Computed values

formula, space group, method, cell volume per atom [Å^3/atom], measured
Cr3B4, Immm, DFT-r2SCAN, 8.2, volume = 8.20 Å³/atom (diffraction)
Ga2CuPt4Mg, R-3m, DFT-r2SCAN, 14.4, -
Zn3CuSr2Ge4, P-4m2, DFT-r2SCAN, 19.7, -
NpBi2O6, Pnnm, r2SCAN+U, 17.0, -
BiGaKH, P3m1, r2SCAN+rVV10, 25.2, -
MnGe2I6, P-31m, r2SCAN+U+rVV10, 35.0, -
C9H6F3NOS, P21, r2SCAN+rVV10, 10.8, "volume = 11.78 Å³/atom (293 K, diffraction)"
Ga4Pd2Zr3, C2/m, DFT-r2SCAN, 17.4, -
Tl2ThCl6, P21/c, r2SCAN+rVV10, 31.4, -
V2Os2Al, I4/mmm, DFT-r2SCAN, 13.4, -
MnCmO4, I41/amd, r2SCAN+U, 13.9, -
AlCr7VTa3, P3m1, DFT-r2SCAN, 13.6, -